Simulation summary

We ran PBEsol, harmonic on BaAuP in P63/mmc and found that its lowest Γ-point optical phonon frequency (PBEsol, negative if imaginary) is 57 cm⁻¹, its highest Γ-point phonon frequency without LO-TO splitting (PBEsol) is 213 cm⁻¹, its PBEsol-calculated frequency of the lowest-lying cell-doubling phonon (negative for an unstable mode) is 35 cm⁻¹, its most negative phonon frequency (PBEsol, 0 if no imaginary modes) is 0 cm⁻¹, its upper edge of the PBEsol phonon spectrum is 290 cm⁻¹ and its average phonon frequency (PBEsol) is 125 cm⁻¹.

When the (010) surface of YBi3O4Cl4 in Pmm2 is calculated with HSE06, with the vacuum from r²SCAN+rVV10, the HSE06 depth of the valence band maximum below the vacuum level is 6.50 eV and the EA (HSE06) is 2.70 eV.

We ran LDA on Sn in Si(001) (strain +3.8%, Δμ_H = 0 eV) and found that its potential at the clearing threshold is -1.06 eV, its average surface stress is -0.682 N/m and its distance from a phase boundary is 0.14 eV.

Measurements on ZrSi2 (Cmcm) find a density of 4.88 g/cm³ (orthorhombic, theoretical density). When ZrSi2 in Cmcm is calculated with r2SCAN, the volumetric mass density is 4.87 g/cc, the decomposition energy ΔE_d (compound minus competing phases) is -2 meV atom⁻¹, the cohesive energy (E_coh) is 5.66 eV/atom and the density of states at the Fermi energy is 0.22 per eV per atom.

When InGaS3 in P-3m1 is calculated with HSE06+D3, the E_f is -0.7 eV/atom.

When AcPd2Cd2 in I4/mmm is calculated with the learned potential PET-MAD, at its own relaxed structure and not DFT's, the V_0 (MLIP-relaxed structure) is 22.82 Å³/atom, the formation energy ΔE_f with structures relaxed and evaluated by a machine-learned interatomic potential is -0.607 eV/atom and the machine-learned force field energy above the hull of competing phases at MLFF-optimised geometries is 1 meV atom⁻¹.

We ran r2SCAN on the (001) surface of BaSrPdAg in Pmmn and found that its work function Φ is 2.0 eV.

When the (01-12) surface of Pt2Pb3 in P-3m1 is calculated with r²SCAN+rVV10, the work function Φ is 4.0 eV.

When hexagonal RhB is calculated with r2SCAN, the E_f is -0.4 eV/atom.

As measured, KLiSO4 (P63) has a volume of 14.12 Å³/atom (diffraction). We ran r2SCAN on KLiSO4 in P63 and found that its mean atomic volume is 14 Å³/atom.

We ran HSE06 with charge correction, and PBE+U band edges corrected to HSE06 on the Sr point defect in the Al26Ga10N36 host and found that its energy of the defect level above the VB edge is 1.389 eV.

When the (10-11) surface of YAl2Ge2 in P-3m1 is calculated with PBE, the surface energy per unit area is 0.7 J m-2.

When CdSb2O4 in C2/m is calculated with r2SCAN, the net magnetic moment μ is 0.0 μB/atom.

We ran r²SCAN+rVV10 on ThPtSi in I41md and found that its E_f is -1.2 eV/atom.

When the (100) surface of InSbO4 in I41md is calculated with HSE06, with the vacuum from r²SCAN+rVV10, the HSE06 depth of the valence band maximum below the vacuum level is 8.81 eV and the EA (HSE06) is 6.54 eV.

We ran HSE06, with the vacuum from r²SCAN+rVV10 on the (110) surface of half-Heusler HfPtGe and found that its HSE06 depth of the valence band maximum below the vacuum level is 4.55 eV and its EA (HSE06) is 3.03 eV.